According to DFT (PBE), w-BN (P63mc) (+1.6% biaxial strain in the (11-20) plane, other dimensions held) has a calculated min. direct gap of 8.032 eV. Experiment gives BN (hexagonal (layered), P63/mmc) a smallest direct gap of 6.42 eV (film, 300 K, photocurrent excitation spectroscopy).